| formula | space group | case | method | remark | result | experiment |
|---|---|---|---|---|---|---|
| Sb16Te3 | R-3m | - | PBE+D3(BJ) | - | volume 30 Å³ per atom | - |
| InAl2As3 | P3m1 | - | RPBE | - | shear modulus (Hill average) 33.65 GPa; Young's modulus (Hill average) 84.22 GPa; elastic constant C11 106.6 GPa; elastic constant C12 33.93 GPa; elastic constant C13 27.84 GPa | - |
| hexagonal trisodium antimonide | #194 | at 8 GPa | HSE06@PBE | - | calculated smallest direct gap 1.810 eV | Na3Sb (hexagonal, Na3As type, P63/mmc): band gap 1.1 eV (n-type) |
| Li₂TaNbO₆ | #146 | biaxially strained by -0.75% in the (112̄0) plane | HSE06@PBE | - | calculated smallest direct gap 5.515 eV | - |
| Fe3Pt2Pd3Ag4 | P2/m | - | r2SCAN | not the ground state | density of states within about 0.4 eV of the Fermi level 0.587 states/eV per atom; spin polarisation near the Fermi level -57.35 %; largest spin moment on one atom 3.417 μB | - |
| MnFe₂ | #164 | biaxially strained by -1% in the (0001) plane | PBEsol | - | calculated band gap 0.0 eV | - |
| NaMnH₃ | #221 | - | PBE | not the ground state | magnetic moment 0.0 μB per atom | - |
| SnSiO4 | F-43m | - | PBE+U | - | electron effective mass 0.47 electron masses | - |
| tantalum disulphide (TaS₂) | - | 2D slab, +1.5% equibiaxial in-plane strain | revPBE+SOC | - | calculated band gap 0.0 eV | - |
| VCo₃N | #221 | biaxially strained by +0.5% in the (001) plane | PET-OMat-S (machine-learned potential) | - | energy relative to the unstrained cell 0.753 meV/atom; mean in-plane stress, positive in tension 2.220 GPa | - |
| Hf2SnS3Se3 | - | sheet, -1.5% biaxial strain in its plane | r2SCAN | - | ionization energy 6.1 eV | - |
| Ag3Ga3Sn2 | Pmm2 | at 0.5 GPa | PBE | - | longest distance from Sn to its first shell of neighbours 3.542 Å; change in volume -0.926 % | - |
| MgCd₃S₂Se₂ | #156 | - | HSE06@PBE | - | calculated smallest direct gap 1.770 eV | - |
| GaF3 | R-3c | - | GW (G0W0 from PBE) | - | calculated smallest direct gap 8.468 eV | band gap 9.8 eV |
| niobium(III) nitride (NbN) | #225 | - | PBE | - | density of states within about 0.2 eV of the Fermi level 0.497 states/eV per atom; mean Fermi velocity 8.302 10⁵ m/s; shear modulus (Hill average) 135.1 GPa; Young's modulus (Hill average) 353.7 GPa; elastic constant C11 656.9 GPa; elastic constant C12 135.3 GPa | shear modulus 165 GPa (Voigt average of elastic constants measured by neutron scattering), Young's modulus 400 GPa (sound velocity), C11 608 GPa (295 K, neutron scattering), C12 134 GPa (295 K, neutron scattering) |
| MgCdZn₂O₄ | #6 | [010] axis strained uniaxially by +1.2% | PBE | - | calculated smallest direct gap 0.782 eV | - |